r2SCAN+rVV10 run on (H3O)Ga(H5O2)F5·2H2O (space group Pc) finished: volume per atom = 8.3 Å³ per atom
r2SCAN meta-GGA run on intermetallic RuCuZn2 (space group Fm-3m) finished: volume per atom = 12.9 Å³ per atom
r2SCAN+rVV10 run on InPo (space group R3m) finished: volume per atom = 38.0 Å³ per atom
r2SCAN meta-GGA run on Hf5Ir6Zn (space group Immm) finished: volume per atom = 16.8 Å³ per atom
r2SCAN meta-GGA run on Y6Ge2PS3 (space group C2/m) finished: volume per atom = 23.1 Å³ per atom
r2SCAN meta-GGA run on intermetallic Ta4Nb4W (space group I4/mmm) finished: volume per atom = 17.7 Å³ per atom
r2SCAN+rVV10 run on USb2 (uranium antimonide) (space group P4/nmm) finished: volume per atom = 27.4 Å³ per atom [experiment: volume = 26.59 Å³/atom (diffraction)]
r2SCAN+rVV10 run on AuGe5Te4 (space group Cm) finished: volume per atom = 24.9 Å³ per atom